r²SCAN predicts that Ti2MoZn [Fm-3m, No. 225] has a volume of 15.5 Å3/atom. r²SCAN gives Mn3Ni2Cu [P-3m1, No. 164] a volume of 12.6 Å3/atom. rev-vdW-DF2 predicts that Sb2Te [P21/m] has a volume of 32.7 Å3/atom. r²SCAN predicts that c-BN has a volume of 5.9 Å3/atom. In experiments on it, the volume is 5.91 Å³/atom (diffraction). r2SCAN+rVV10 gives Bi2SiTeO8 [P-1] a volume of 11.6 Å3/atom. r2SCAN+rVV10 gives TiOSe [I4/m, No. 87] a volume of 16.2 Å3/atom. r²SCAN predicts that Mo2Tc5Ge2 [I4/mmm, No. 139] has a volume of 14.4 Å3/atom. r²SCAN gives Nd2BiHfO4 [P4/mmm, No. 123] a volume of 17.4 Å3/atom.